Calculated properties

* copper silicide CuSi$_2$ (P$\bar{3}$): DFT-r2SCAN density 3.93 g/cm³, energy above competing phases 84 meV/atom, cohesive energy 4.36 eV/atom, states at Fermi level 0.14 per eV per atom
* TiTa$_2$AgZnSn$_2$Ge (Pmm2): DFT-r2SCAN largest atomic moment 0.67 μB, magnetisation 0.00 T, size of the spin polarisation at Fermi level 0.00 %, lead of parallel spins over the best other order -20 meV per magnetic atom
* LaCu3O6 (C2/m): DFT-r2SCAN density 5.60 g/cm³, cohesive energy 4.61 eV/atom
* yttrium nitride Y$_5$N$_4$ (P$\bar{3}$m1): DFT-r2SCAN net moment 0.02 μB/atom
* Co3Sn3As4 (C2/c): r2SCAN+rVV10 net moment 0.09 μB/atom
* calcium carbonate (CaCO$_3$) (P2$_1$/c): DFT-HSE06 (remark: with a line 82% as strong at 935 cm⁻¹) strongest infrared line in HSE06 1303 cm⁻¹
* copper zinc nickel oxide Cu$_2$ZnNiO$_5$ (Cm): r2SCAN+U volume 9.9 Å³/atom
* Y2Cr2C3 (C2/m): DFT-r2SCAN largest atomic moment 1.60 μB, magnetisation 0.00 T, size of the spin polarisation at Fermi level 0.00 %, lead of parallel spins over the best other order -45 meV per magnetic atom
* caesium antimony bromide (Cs$_3$Sb$_2$Br$_9$) (P$\bar{3}$m1): G0W0 with the Wannier-Mott model (from r2SCAN) (remark: with the binding by the Wannier-Mott model) calculated optical gap by G0W0 and the Bethe-Salpeter equation 2.95 eV; vs measured: optical gap = 2.52 eV (powder, absorption edge)
* Ti2CrSn4 (Ama2): DFT-r2SCAN energy of formation -0.10 eV/atom
* FeInTh$_2$PO$_5$ (P4/nmm): DFT-r2SCAN energy of formation -2.83 eV/atom
* indium vanadium telluride In$_2$V$_2$Te$_5$ (P3m1): r2SCAN+rVV10 volume 29.1 Å³/atom
* RuNF$_2$ (Cc): r2SCAN+rVV10 calculated band gap 0.00 eV
* silver copper iron selenide AgCuFe$_2$Se$_4$ (I$\bar{4}$): HSEsol net moment 0.00 μB/atom
* ordered BiSb$_{1.5}$P$_{1.5}$ (P$\bar{1}$): r2SCAN+rVV10 energy of formation 0.03 eV/atom
* magnesium palladium telluride MgPdTe (F$\bar{4}$3m): DFT-r2SCAN density 6.67 g/cm³, cohesive energy 3.44 eV/atom, states at Fermi level 0.032 per eV per atom